Computed values

formula, space group, case, experiment, functional, volume [Å³/atom]
ZnSn2MgO4, "P4mm, no. 99", -, -, PBE+D3(BJ), 14.6
rock-salt ScN, Fm-3m, -, volume = 11.39 Å³/atom (diffraction), PBE, 11.4
ordered AlAs0.5Sb0.5, "P-4m2, no. 115", uniaxial strain ε = -3% along [100], -, LDA, 24.8
ordered Ga0.5Al0.5P, "R3m, no. 160", -, -, PBE, 21.2
copper disulphide (CuS2), "Pa-3, no. 205", uniaxial strain ε = -1% along [111], unstrained CuS2 (Pa-3): volume = 16.17 Å³/atom (diffraction), PET-OMat-S (machine-learned potential), 16.3
Zn2HgCdS4, "Cm, no. 8", "(100) biaxial strain, ε = -2%", -, PET-MAD-S 1.6 (machine-learned potential), 22.0
BiAuS2, "P3m1, no. 156", -, -, rev-vdW-DF2, 27.0
GaScO3, "R3c, no. 161", -, -, PBE, 11.0
SnTi2SrO6, "P4/mmm, no. 123", at p = 4.5 GPa, -, r2SCAN, 11.8
SnGeSeTe, "P4mm, no. 99", -, -, PBEsol, 27.0
Sn2CdMgO6, "R3, no. 146", -, -, SevenNet-0+D3(BJ) (machine-learned potential), 12.3
Pt6AgZn, P4/mmm, +0.5% uniaxial strain along [100], -, PBEsol, 14.9
MnFeSSe, "R3m, no. 160", -, -, PBEsol, 14.4
Zn5S3SeTe, "R3m, no. 160", -, -, PBE, 23.1
hafnium dioxide (HfO2), "Pca21, no. 29", -, HfO2 (P21/c): volume = 11.53 Å³/atom (diffraction), PBEsol, 11.0
SnCdSeTe, R3m, -, -, LDA, 30.3